DFT results

[PBEsol+DMFT at 600 K with no U on the anions] Li2FeO3 in C2/m, double counting: following, kelvin: 600: magnetic-ion contribution to the states at the poorer edge of the DMFT gap (0 if there is no gap or a wide band sets it) = 48 %
[DFT (r2SCAN)] Ta3Os3SiB2 in P-62m: magnetic moment per atom = 0.0 Bohr magnetons per atom
[a test of r2SCAN's magnetic order (no splitting calculated)] LiOsO2F2 in P2/c: average altermagnetic spin splitting (HSE06) = 0.000 eV
[r2SCAN+rVV10] CsKHgSe2 in Pmc21: magnetic moment per atom = 0.0 Bohr magnetons per atom
[DFT (r2SCAN)] Lu7Ni2Te2 in Imm2: volume per atom = 24 Å^3/atom; vs lab value: volume 24.54 Å³/atom (diffraction)
[r2SCAN+U] Hg2FeWO6 in C2/m: mass density = 7.01 g cm⁻³, energy relative to competing phases = 105 meV atom⁻¹
[r2SCAN+U] Rb7Fe2F11 in C2/m: site magnetic moment (max.) = 3.43 μ_B, saturation magnetization = 0.00 T
[r2SCAN+rVV10] LiTaN2 in I41/amd: volume per atom = 10 Å^3/atom
[DFT (PBE)] HfZrTa4Si2 in I-4m2: mass density = 11.91 g cm⁻³, energy relative to competing phases = 46 meV atom⁻¹, cohesive energy (E_coh) = 7.25 eV atom⁻¹, total density of states (TDOS) at E_F = 0.63 per eV per atom
[r2SCAN+rVV10] CsOH·2H2O in I4mm: mass density = 3.21 g cm⁻³, energy relative to competing phases = 17 meV atom⁻¹, cohesive energy (E_coh) = 3.58 eV atom⁻¹
[an optimally tuned hybrid (PBE-based)] In4SnTeBr4 in Imm2: tuned short-range Hartree–Fock exchange fraction = 25.7 %, Wannier spread Ω of the orbital used for tuning = 4.06 Å²
[DFT (PBE)] Si in P4_32_12: volume per atom = 18 Å^3/atom; vs lab value: Si (Fd-3m): volume 20.02 Å³/atom (300 K, diffraction)